With DFT-r2SCAN, we obtain for ScAuBeSe3 (space group #164) a heat of formation of -1.1 eV/atom.
With DFT-r2SCAN, we obtain for ReMoSi4 (space group #123) a heat of formation of -0.3 eV/atom.
With DFT-r2SCAN, we obtain for Ge2SiO6 (space group #162) a heat of formation of -2.0 eV/atom.
With DFT-r2SCAN, we obtain for Y2TaN3 (space group C2/m) a heat of formation of -1.7 eV/atom.
Calculations on Li7N2H (space group R-3m) with DFT-r2SCAN yield a heat of formation of -0.4 eV/atom.
Calculations on In2Se3 (space group #12) with DFT-r2SCAN yield a heat of formation of -0.7 eV/atom. Measurements on In2Se3 (SOL-A) find a formation enthalpy of -78 kcal/mol, or -0.676 eV/atom (298 K).
Calculations on La4P3Se (space group #221) with r2SCAN+rVV10 yield a heat of formation of -2.0 eV/atom.
With DFT-r2SCAN, we obtain for LuLiO2 (space group #113) a heat of formation of -3.2 eV/atom.
With DFT-r2SCAN, we obtain for Re2V (space group #164) a heat of formation of -0.2 eV/atom.
With r2SCAN+rVV10, we obtain for GaCuS2 (space group #11) a heat of formation of -0.5 eV/atom.
Calculations on LiAs4O6Br (space group C2/m) with r2SCAN+rVV10 yield a heat of formation of -1.4 eV/atom.
With DFT-r2SCAN, we obtain for BaCdSbCl (space group P4/nmm) a heat of formation of -1.5 eV/atom.
Calculations on ReWB (space group #46) with DFT-r2SCAN yield a heat of formation of -0.3 eV/atom.
With r2SCAN+rVV10, we obtain for LaAu5 (space group P6/mmm) a heat of formation of -0.5 eV/atom.
With DFT-r2SCAN, we obtain for TaH2 (space group R3m) a heat of formation of -0.1 eV/atom.
With DFT-r2SCAN, we obtain for BeLi2F4 (space group #62) a heat of formation of -3.3 eV/atom. In the lab, BeLi2F4 (R-3) shows a formation enthalpy of -2273 kJ/mol, or -3.365 eV/atom (298 K, Kubaschewski's thermochemical tables).
Calculations on CuAgLu2Te4 (space group #10) with r2SCAN+rVV10 yield a heat of formation of -1.0 eV/atom.
With DFT-r2SCAN, we obtain for MgPd2Sn2 (space group P-3m1) a heat of formation of -0.5 eV/atom.
Calculations on Rh5Sc3Pr4O18 (space group #14) with DFT-r2SCAN yield a heat of formation of -2.5 eV/atom.
Calculations on CsSb3O4I2 (space group P1) with DFT-r2SCAN yield a heat of formation of -1.3 eV/atom.
Calculations on CoBa2TeO6 (space group #225) with r2SCAN+U yield a heat of formation of -2.2 eV/atom.
With DFT-r2SCAN, we obtain for PdBe3S4 (space group #131) a heat of formation of -1.0 eV/atom.
With DFT-HSE06, we obtain for Cd4KP3 (space group #166) a heat of formation of -0.3 eV/atom.
Calculations on ordered K0.5Li0.5AlTe2 (space group #82) with DFT-r2SCAN yield a heat of formation of -0.8 eV/atom.